Simulation summary

We ran r²SCAN+SOC on Ta5Nb4 in Fmmm (-1.5% uniaxial strain along [010]) and found that its calculated band gap is 0.00 eV.
When Zr6CuSn in Pm-3 is calculated with HSE, the calculated band gap is 0.00 eV.
When hexagonal YOF in P6_3/mmc is calculated with HSE, the calculated band gap is 5.61 eV. In the lab, YOF (R-3m) shows a band gap of 7.2 eV (powder).
We ran HSE on rocksalt InN and found that its calculated band gap is 0.95 eV. Experiment gives InN (wurtzite, P63mc) a band gap of 0.7 eV (298 K, approximate).
When orthorhombic CrIrTe in Cmcm (under 6 GPa pressure) is calculated with MN12-SX, the calculated band gap is 0.00 eV.
We ran r²SCAN0 on HgWO4 in C2/c and found that its calculated band gap is 4.60 eV.
When monoclinic SnO2 in C2/m is calculated with GW (G0W0 from r²SCAN), the calculated band gap is 3.17 eV. Measurements on SnO2 (rutile, P42/mnm) find a band gap of 3.7 eV (0 K).
We ran HSE on rhombohedral MnHgTe2 in R-3m (magnetic configuration: parallel) and found that its calculated band gap is 0.00 eV.
We ran GGA-PBEsol on tetragonal Pd4MnNi4 in I4/mmm and found that its calculated band gap is 0.00 eV.
When Ga7P3AsSb3 in Imm2 is calculated with GGA-PBEsol, the calculated band gap is 0.00 eV.
We ran TASK on CdPbO2 in Pmm2 (at 8 GPa) and found that its calculated band gap is 1.62 eV.
We ran HSE on orthorhombic TiRuP2O8 in Amm2 and found that its calculated band gap is 0.00 eV.